DFT results

Calculations on TlSbSe2 (C2/m) with r²SCAN yield a theoretical band gap of 0.99 eV. In experiments on TlSbSe2 (monoclinic, P21), the band gap is 0.82 eV (single crystal).
Calculations on LaTl2Br5 (Pbam) with PBE yield a density of 5.26 g/cm³, an energy above competing phases of 12 meV/atom and a cohesive energy of 3.33 eV/atom. Measurements on LaTl2Br5 (Pnma) find a density of 5.98 g/cm³ (single crystal, Ce-doped).
With r2SCAN+rVV10, we obtain for GaAsO4 (P-42_1m) a volume of 9.4 Å³/atom. As measured, GaAsO4 (P3121) has a volume of 13.63 Å³/atom (293 K, diffraction).
With r2SCAN+U, we obtain for Zr2CoSr2O7 (Cmcm) a net magnetic moment of 0.00 μB/atom.
Calculations on La3B12O2 (I4/mmm) with PBE yield a shear modulus of 59 GPa and a Young's modulus of 157 GPa.
With r²SCAN, we obtain for AlAsO4 (C222_1) a theoretical band gap of 4.91 eV.
Calculations on KBF2(OH)2 (Fdd2) with r2SCAN+rVV10 yield a net magnetic moment of 0.00 μB/atom.
Calculations on Lu2CaBaO5 (Cmcm) with HSE06 yield a theoretical band gap of 4.75 eV.
Calculations on rhombohedral BiAgSe2 with PBE yield a density of 7.80 g/cm³, an energy above competing phases of 15 meV/atom and a cohesive energy of 2.84 eV/atom. Measurements on BiAgSe2 (P-3m1) find a density of 7.95 g/cm³ (300 K, X-ray density).
Calculations on Ag2KSbS4 (I-42m) with r²SCAN yield a volume of 25.4 Å³/atom. Experiment gives it a volume of 25.01 Å³/atom (diffraction).
With r2SCAN+rVV10, we obtain for GaOSe (P2_1) a volume of 20.8 Å³/atom.
With r2SCAN+rVV10, we obtain for CF2 (Pnma) a formation energy of -1.51 eV/atom.
Calculations on V2LaNaO6 (P4mm) with r2SCAN+U yield a volume of 11.2 Å³/atom.
Calculations on Pt3MnSi (P4/nmm) with PBE yield a density of 14.46 g/cm³, an energy above competing phases of 16 meV/atom, a cohesive energy of 5.62 eV/atom and a states at Fermi level of 0.26 per eV per atom.
Calculations on Pd2RhTi (P4/mmm) with r²SCAN yield a density of 10.44 g/cm³, an energy above competing phases of 36 meV/atom, a cohesive energy of 5.21 eV/atom and a states at Fermi level of 0.84 per eV per atom.
With r2SCAN+D4, we obtain for PI3·H2O (Cm) a net magnetic moment of 0.00 μB/atom.